First-principles data

PET-OMat-S (machine-learned potential) predicts that α-GaN (under uniaxial strain of -2% in the [1-100] direction) (remark: without LO-TO splitting) has a highest-frequency Γ mode without LO–TO splitting of 669 cm⁻¹. Measurements on unstrained GaN (P63mc) find a highest zone-centre phonon of 692 cm⁻¹ (300 K, inelastic x-ray scattering).

rev-vdW-DF2 gives BiFeO3 (space group P4mm) (+3% biaxial strain in the (001) plane, other dimensions held) a ⟨d_NN⟩ of 2.011 Å, a minimum first-shell coordination distance d_min of O of 1.838 Å and a maximum first-shell bond length around oxygen of 2.019 Å.

DFT-r2SCAN gives hexagonal close-packed Ir a cell parameter a of 2.736 Å, a unit-cell parameter c of 4.430 Å, a ρ of 22.23 g/cm^3, a ⟨d_NN⟩ of 2.721 Å, a minimum first-shell coordination distance d_min of Ir of 2.721 Å and a maximum first-shell bond length around iridium of 2.736 Å. Experimentally, Ir (fcc, Fm-3m) has a density of 22.42 g/cm³ (293 K).

HSE06@PBE predicts that tetragonal MgF2 (biaxially strained by -1.2% in the (001) plane) has a calculated bandgap energy of 9.42 eV. When unstrained MgF2 (P42/mnm) is measured, the band gap is 12.2 eV.

PET-OMat-S (machine-learned potential) predicts that PbSnSeTe (space group P4/mmm, No. 123) has a V/N of 31.8 Å³/atom.

SevenNet-l3i5 (machine-learned potential) gives Mg4HfSnO8 (space group P2/m) an incompressibility of 131 GPa.

DFT-HSE06 gives Cr2Te3 (space group R-3, No. 148) a total magnetic moment per atom of 0.02 μB per atom. In the lab, CrTe1.5 (alloy, P-31c) shows a saturation moment per atom of 0.72 μB (5 K, magnetisation isotherm).

optB88-vdW predicts that Co2NiAg (space group Pmm2, No. 25) has a calculated bandgap energy of 0.00 eV.

DFT-PBE gives CdZn2Se3 (space group P63mc, No. 186) a V/N of 25.5 Å³/atom.

MACE-MPA-0 (machine-learned potential) predicts that WMoN2 (space group Pmm2, No. 25) (remark: without LO-TO splitting) has a highest-frequency Γ mode without LO–TO splitting of 631 cm⁻¹.

vdW-DF predicts that Sn2GeSiN4 (space group Cm) has a hole effective mass (harmonic mean over directions) of 0.617 m_e.

DFT-PBE predicts that L1₀-ordered AuAg (biaxially strained by -0.5% in the (100) plane) has a lowest zone-center optical phonon frequency (negative if imaginary) of 91.05 cm⁻¹.

optB88-vdW gives TaWS2Se2 (space group P-6m2, No. 187) (biaxially strained by +3% in the (0001) plane) a V/N of 21.6 Å³/atom.

MACE-MPA-0 (machine-learned potential) gives Li2Cl3 (space group R-3c, No. 167) a V/N of 20.2 Å³/atom.

PET-OMAD-S (machine-learned potential) predicts that HfZr2O6 (space group C2, No. 5) (under uniaxial strain of -1% in the [001] direction) has a V/N of 24.7 Å³/atom.

DFT-PBE gives InF3 (space group Pm-3m) (on the lattice of ScF3) (remark: doubtful) a lowest zone-center optical phonon frequency (negative if imaginary) of 37.40 cm⁻¹.

GW (G0W0@PBE) gives MoSeTe (space group P-6m2) (-1% biaxial strain in the (0001) plane) (remark: doubtful) a calculated smallest valence-to-conduction band gap at the same k-point of 0.965 eV.

DFT (LDA) gives IrCu (space group P-6m2, No. 187) (under uniaxial strain of -1.5% in the [1-100] direction) a calculated bandgap energy of 0.00 eV.

DFT-PBEsol gives hcp Ni a density of states within about 0.2 eV of the Fermi energy of 1.980 states/eV per atom, an electron spin polarization in an energy window around E_F of -83.04 %, a polycrystalline shear modulus in the Voigt-Reuss-Hill approximation of 86.54 GPa, an isotropic Young's modulus in the Voigt–Reuss–Hill (VRH) scheme of 230.2 GPa, a highest spin magnetic moment among all atomic sites of 0.631 Bohr magnetons and a total energy with respect to the face-centered cubic phase of 27.71 meV per atom. When Ni (Fm-3m) is measured, the shear modulus is 77 GPa. When Ni (fcc, Fm-3m) is measured, the Young's modulus is 210 GPa and the ordered moment is 0.6 μB (for Ni, 0 K, neutron diffraction).

DFT (LDA) predicts that In2BP3 (space group P3m1) has a density of states within about 0.2 eV of the Fermi energy of 0.030 states/eV per atom.

DFT-PBE predicts that a 2D slab of In2Te3 (remark: without LO-TO splitting) has a highest-frequency Γ mode without LO–TO splitting of 146 cm⁻¹.

DFT-HSE06 gives HfBrCl (space group P4/nmm, No. 129) a calculated bandgap energy of 0.00 eV.

DFT-PBEsol predicts that a 2D slab of ZrS2 (+0.75% in-plane biaxial strain) has an elastic strain energy of 1.124 meV per atom and a mean in-plane 2D stress (positive = tensile) of 0.682 N/m.

SevenNet-0 (machine-learned potential) predicts that FeB-type TiB (+6.75% shear, axes [001] and [010]) has an elastic strain energy of 18.49 meV per atom and a shear stress τ of 8.274 GPa.